When ScRhPdCu (Pmmm) is calculated with DFT-PBEsol, the heat of formation is -0.65 eV/atom.
We ran DFT-r2SCAN on ordered LaW₂Si₀.₅Ge₁.₅C (I4mm) (uniaxial strain ∥ [110]: +0.8%) and found that its a-axis lattice constant is 6.021 Å, its c is 11.19 Å, its crystal density is 10.50 g/cm^3, its average nearest-neighbour interatomic distance is 2.355 Å, its shortest Si–neighbor distance in the first coordination shell is 2.500 Å and its largest Si–ligand distance in the first coordination shell is 2.585 Å.
We ran optB86b-vdW on Ba₄BiAs₃O₁₀ (P1) and found that its theoretical minimum direct band gap is 2.529 eV.
We ran DFT-r2SCAN on Ti3Te (Cmcm) and found that its density of electronic states g(E) within roughly 0.2 eV on either side of the Fermi level is 0.804 states/eV per atom.
When ScNi₄Cu (F4̄3m) (under 6 GPa) is calculated with WC, the density of electronic states g(E) within roughly 0.2 eV on either side of the Fermi level is 1.013 states/eV per atom.
We ran DFT-PBEsol on ordered Ga₀.₄Al₀.₆P₀.₄As₀.₆ (R3m) and found that its cell volume per atom is 21.8 Å³ per atom.
When ordered Mg₀.₅Zn₀.₅RhN (P4/mmm) is calculated with SG4 (remark: without LO-TO splitting), the highest optical phonon frequency at Γ is 755 cm^-1.
We ran vdW-DF3-opt2 on PtPbBiO₆ (P312) and found that its cell volume per atom is 14.1 Å³ per atom.
When Na₂YBiO₄ (P2/m) (under 7.5 GPa) is calculated with evGW0@PBEsol, the theoretical VBM–CBM gap is 3.57 eV.
We ran PET-MAD-S 1.6 (machine-learned potential) on Cs₄Na₄PoTe₃ (I4mm) and found that its cell volume per atom is 40.6 Å³ per atom.
We ran DFT-PBEsol on Cd₂MgZn₃Te₆ (P1) and found that its bulk modulus K is 44 GPa.
We ran DFT-r2SCAN on W₂Rh (Fd3̄m) and found that its density of electronic states g(E) within roughly 0.2 eV on either side of the Fermi level is 0.625 states/eV per atom, its arithmetic mean of the Voigt and Reuss shear moduli is 91.33 GPa, its modulus of elasticity (Hill average) is 245.5 GPa, its stiffness matrix element C11 is 366.5 GPa, its stiffness matrix element C12 is 210.3 GPa and its stiffness matrix element C44 is 101.4 GPa.
We ran DFT-PBEsol on ordered Cs₀.₅K₀.₅Br (R3̄m) and found that its direction-averaged optical dielectric constant is 2.662, its n∞ (orientational average) is 1.632 and its Δn (ne − no) is 0.009.
When BaPt3Ag2 (P6/mmm) is calculated with DFT-r2SCAN, the a-axis lattice constant is 5.572 Å, the c is 4.509 Å, the crystal density is 12.85 g/cm^3 and the average nearest-neighbour interatomic distance is 2.844 Å.
When InB₃As₂Sb₂ (P4̄m2) (keeping the InB₃P₂Sb₂ lattice) is calculated with DFT-HSE06, the theoretical VBM–CBM gap is 0.38 eV.
We ran MACE-MPA-0 (machine-learned potential) on Zr₆HfAl (P6̄m2) and found that its stiffness matrix element C44 is 38.60 GPa, its Voigt-Reuss-Hill Poisson ratio ν_VRH is 0.349, its longitudinal sound velocity vl (polycrystalline) is 4.538 km/s, its transverse wave speed cT in a polycrystalline solid is 2.185 km/s and its Debye characteristic temperature from elastic data is 260.6 K.
When InBr2I (C2/m) is calculated with DFT (LDA), the heat of formation is -0.66 eV/atom.
We ran TM on A15 Mo₃Ge and found that its heat of formation is -0.25 eV/atom. As measured, Mo3Ge (Pm-3n) has a formation enthalpy of -21 kJ/mol.
When Ba2Y2O5 (C2/m) is calculated with DFT-r2SCAN, the me* is 0.71 mₑ.
When Cs₂PdTe₂ (Immm) is calculated with SG4 (remark: doubtful), the static dielectric constant is 10.9.
We ran r2SCAN+D3(BJ) on SrAl2S4 (I422) and found that its static dielectric constant is 8.5.
We ran DFT-r2SCAN on gamma-Sr₂GeSe₄ (-1.5% biaxial strain parallel to (001)) and found that its theoretical VBM–CBM gap is 2.09 eV. Experiment gives unstrained Sr2GeSe4 (Ama2) a band gap of 2.0 eV (optical).
We ran DFT-r2SCAN on K₂InBr₅ (C2) (remark: without LO-TO splitting) and found that its highest optical phonon frequency at Γ is 214 cm^-1.
When In2Al3As3Bi2 (R3m) is calculated with MN15-L, the density of electronic states g(E) within roughly 0.2 eV on either side of the Fermi level is 0.131 states/eV per atom.
We ran MACE-MPA-0 (machine-learned potential) on Na₂TlInBr₄ (P2/m) and found that its cell volume per atom is 33.2 Å³ per atom.
We ran DFT-HSE06 on AlB₄N₃P₂ (Imm2) and found that its theoretical minimum direct band gap is 1.758 eV.
When ZrPtO₄ (I4₁md) (keeping the TiPtO₄ lattice) is calculated with DFT (LDA), the theoretical minimum direct band gap is 1.358 eV.
When ScIr₂In (Fm3̄m) is calculated with TM, the density of electronic states g(E) within roughly 0.2 eV on either side of the Fermi level is 0.173 states/eV per atom and the mean Fermi velocity ⟨vF⟩ is 4.432 10⁵ m/s.
We ran DFT-PBEsol on Mg2Si2P2SbAs (P1) and found that its heat of formation is -0.27 eV/atom.
When PtSSe (C2/m) (-1.2% biaxial strain in the (100) plane) is calculated with rev-vdW-DF2, the cell volume per atom is 21.3 Å³ per atom.
When Ti₂CN₄ (P3̄m1) is calculated with BEEF-vdW, the heat of formation is -0.83 eV/atom.
We ran DFT-PBEsol on TaRh2Al (P4/mmm) and found that its stiffness matrix element C13 is 173.0 GPa, its stiffness matrix element C33 is 361.0 GPa, its stiffness matrix element C44 is 136.9 GPa, its Voigt-Reuss-Hill Poisson ratio ν_VRH is 0.288, its longitudinal sound velocity vl (polycrystalline) is 5.723 km/s and its transverse wave speed cT in a polycrystalline solid is 3.124 km/s.